- tetragonal trizinc diphosphide, (001) biaxial strain, ε = -1%: PET-OMat-S+D3(BJ) (machine-learned potential) volume per atom 17.8 Å^3/atom [experiment: unstrained Zn3P2 (P42/nmc): volume 18.59 Å³/atom (diffraction)]
- Ga3Al3N3As2P (P31m, #157), (0001) biaxial strain, ε = -1.2%: PET-OMat-S (machine-learned potential) volume per atom 16.4 Å^3/atom
- Ta3W2C5 (I4/mmm), at 4 GPa: PBE volume per atom 10.8 Å^3/atom
- InB2N3 (Cmc2_1, #36): SevenNet-l3i5 (machine-learned potential) volume per atom 8.4 Å^3/atom